Calculated properties

[HSE06+D3] C16H11BrO [P21/c]: atomic volume = 10.6 Å³/atom; vs experimental value: volume = 10.64 Å³/atom (153 K, diffraction)
[PBEsol] BaScB2O6 [R-3], uniaxial [1-100] strain of -1%: DOS within ~0.2 eV of EF = 0.566 states/eV per atom, strain energy = 0.550 meV atom⁻¹, stress along the uniaxial loading direction (positive for tension) = -1.171 GPa
[LDA] Cu3Au-type Mn3Ge: E_f = 0.02 eV/atom
[PBEsol] V8Cr [I4/mmm] (remark: without LO-TO splitting): highest optical phonon frequency at Γ = 266 cm⁻¹
[PBEsol] CaIn3 [Pm-3m] (remark: without LO-TO splitting): highest optical phonon frequency at Γ = 185 cm⁻¹
[HSE06] PbSi5Ge6 [C222]: computed electronic band gap = 0.76 eV
[BLYP+SOC] SbNiF6 [R-3]: DOS within ~0.2 eV of EF = 0.250 states/eV per atom, largest atomic spin magnetic moment = 1.453 μB, maximum absolute m_orb over all atomic sites = 0.130 μB
[SOGGA] IrPt2Si4 [C2/m] (remark: doubtful: it includes the strain energy of another functional's geometry): E_f = -0.64 eV/atom
[PET-MAD-S 1.6+D3(BJ) (machine-learned potential)] InB3N4 [Imm2]: atomic volume = 11.7 Å³/atom
[BEEF-vdW] Hg5Se4Te [P3m1], uniaxial [0001] strain of -1%: atomic volume = 33.1 Å³/atom
[LDA] Cu3Mg [Pm-3m], same cell size and shape as Cu3Ag: VRH Poisson's ratio = 0.330, longitudinal wave speed cL in a polycrystal = 5.133 km s⁻¹, polycrystalline transverse sound velocity = 2.587 km s⁻¹, ΘD (elastic) = 375.2 K
[HSE06] AlSiO3 [P-31m], -1% uniaxial strain along [1-100] (remark: doubtful): effective mass of electrons = 2.42 m_0
[rev-vdW-DF2] HfTiPt2S8 [P2/m]: E_f = -0.96 eV/atom
[EAM (force field)] FePd4Ni4 [I4/mmm]: VRH shear modulus G = 47.55 GPa, E_Hill = 129.6 GPa, elastic stiffness c11 = 233.6 GPa, elastic stiffness c12 = 93.70 GPa, elastic stiffness c13 = 143.1 GPa, elastic stiffness c33 = 187.4 GPa
[rVV10] carbon tetrabromide [I-42m], 2 GPa: effective mass of electrons = 0.92 m_0
[HSE06] InGa4P4Sb [Imm2], +1% biaxial strain parallel to (001) (remark: doubtful: the cell may not be fully relaxed): computed electronic band gap = 0.92 eV